Simulation summary

## Ru2NiAl3 (space group P-3m1), at 5 GPa
HSE12s results
calculated band gap: 0.00 eV

## Sn₂Pb₂S₂TeSe (space group Pm)
HSE06 results
calculated band gap: 1.00 eV

## Be₃ZnSe₄ (space group P4̄3m), +0.5% (110) biaxial strain
PBEsol results
calculated band gap: 2.52 eV

## Ti₃Sn (space group I4/mmm)
SOGGA results
calculated band gap: 0.00 eV

## InAl₃P₂Sb₂ (space group Cmm2)
HSE06 results
calculated band gap: 1.12 eV

## ZnSn₃ (space group I4/mmm)
WC results
calculated band gap: 0.00 eV

## Ag₃NbS₂TeSe (space group Cm)
PBEsol results
calculated band gap: 1.28 eV

## LaSbS2F2 (space group Pmn21)
TASK results
calculated band gap: 2.74 eV

## HfZrGeN (space group P-6m2)
LAK results
calculated band gap: 0.00 eV

## HfSnZrSe₅Te (space group Cm)
r2SCAN results
calculated band gap: 0.00 eV

## LuIr (space group P63/mmc), +2.4% uniaxial strain along [0001], other dimensions held
r²SCAN+D3(BJ)+SOC results
calculated band gap: 0.00 eV

## Tl₂SnMg₂Te₄ (space group C2/m)
r2SCAN results
calculated band gap: 0.93 eV

## Hg₃MgS₄ (space group P4̄3m)
HISS results
calculated band gap: 1.75 eV

## Rb₂KIrBr₆ (space group Fm3̄m)
PBEsol results
calculated band gap: 1.54 eV

## LaRh2B2O (space group I4/mmm), +4.5% shear strain between [110] and [001]
PBEsol results
calculated band gap: 0.00 eV

## Ga₅NP₄ (space group Imm2)
B3LYP results
calculated band gap: 1.46 eV

## rocksalt CrC, -1.6% (110) biaxial strain
optB88-vdW results
calculated band gap: 0.00 eV

## TiRu₂NiAl₂ (space group Cmmm), constrained to the TiRu₂RhAl₂ lattice
HSE06 results
calculated band gap: 0.00 eV

## MgSc₂Ru (space group P4/mmm), constrained to the MgSc₂Zr lattice
PBEsol results
calculated band gap: 0.00 eV

## LaYPtZn (space group Amm2)
HSE06 results
calculated band gap: 0.00 eV

## Hg₅SeTe₄ (space group I4̄)
TM results
calculated band gap: 0.00 eV

## CaGeO₃ (space group R3̄)
r2SCAN results
calculated band gap: 4.71 eV

## Zr2AsP (space group R3m)
HSE12s results
calculated band gap: 0.00 eV

## CdZn2S2Se (space group Cmc21)
M06 results
calculated band gap: 3.17 eV

## BiGaTe3 (space group Cmc21)
r²SCAN+rVV10 results
calculated band gap: 1.13 eV

## BrF3 (space group Cmc21)
DD-r²SCANH results
calculated band gap: 5.50 eV

## Hf₂N₂S (space group Immm)
HSE06 results
calculated band gap: 3.18 eV

## Mg4ZnS2Se3 (space group Imm2)
HSE06 results
calculated band gap: 3.61 eV

## Mo₃In (space group Pm3̄n)
PBEsol results
calculated band gap: 0.00 eV

## Zn₃SSeTe (space group Cm)
HSE06 results
calculated band gap: 2.05 eV

## Rb₆OTe₂ (space group P3̄m1)
HSE06 results
calculated band gap: 2.44 eV

## ZrIrSb (space group F4̄3m), constrained to the ZrIrBi lattice
HSE12 results
calculated band gap: 2.15 eV
observed: unstrained ZrIrSb (F-43m): optical gap = 1.9 eV (diffuse reflectance)